DFT results

* InKClBr (P4mm, No. 99): GW (G₀W₀@PBE) theoretical direct band gap 4.306 eV
* W2Se3Te (P3m1), +1% biaxial strain in the (0001) plane: rev-vdW-DF2 theoretical direct band gap 1.004 eV
* Pb2ZrTiO6 (Pmm2), +1% biaxial strain in the (001) plane: DFT-LDA theoretical direct band gap 2.270 eV
* Ge₄SSe₂Te (Pm, No. 6), +1.5% uniaxial strain parallel to [100]: GW (G₀W₀@PBE) theoretical direct band gap 1.193 eV
* titanium(IV) oxide-B: GLLB-SC theoretical direct band gap 5.326 eV; vs measured: TiO2 (anatase, I41/amd): smallest direct gap 3.98 eV (experiment quoted from earlier work)
* Li₆PAs (P6̄m2, No. 187), +4.5% (101̄0) biaxial strain, out-of-plane dimension fixed: HSE06@PBE theoretical direct band gap 2.137 eV
* CdZnTe₂ (I4̄2d, No. 122): PBE+D3 theoretical direct band gap 0.943 eV
* ScB₃N₄ (Imm2, No. 44), using the AlB₃N₄ cell parameters: GFN1-xTB (tight binding) theoretical direct band gap 0.716 eV
* PbCd2Te3 (P3m1): LAK theoretical direct band gap 1.431 eV
* TiCd₂GeO₆ (R3, No. 146), (0001) biaxial strain, ε = +2%: mBJ theoretical direct band gap 3.737 eV
* BiSb (R3m): HSE06 hybrid DFT theoretical direct band gap 0.596 eV
* BaTiO3 (Amm2), +1.2% biaxial strain in the (001) plane: GW (G₀W₀@PBE) theoretical direct band gap 4.180 eV; vs measured: unstrained BaTiO3 (tetragonal, P4mm): smallest direct gap 3.05 eV (single crystal, 298 K, from k^2 extrapolation, optical absorption edge)
* trigonal Te (P3121): PBE+D3 (remark: doubtful: the gap is so narrow that the bands may be crossed or inverted) theoretical direct band gap 0.129 eV; vs measured: band gap 0.33 eV (0 K)
* CaPbTi2O6 (P4mm): GLLB-SC theoretical direct band gap 4.628 eV
* InAlGa₆P₈ (Pm, No. 6): HSE06@PBE theoretical direct band gap 2.114 eV
* Sc₅GaN₆ (P6̄m2, No. 187): GW (G₀W₀@PBE) theoretical direct band gap 2.370 eV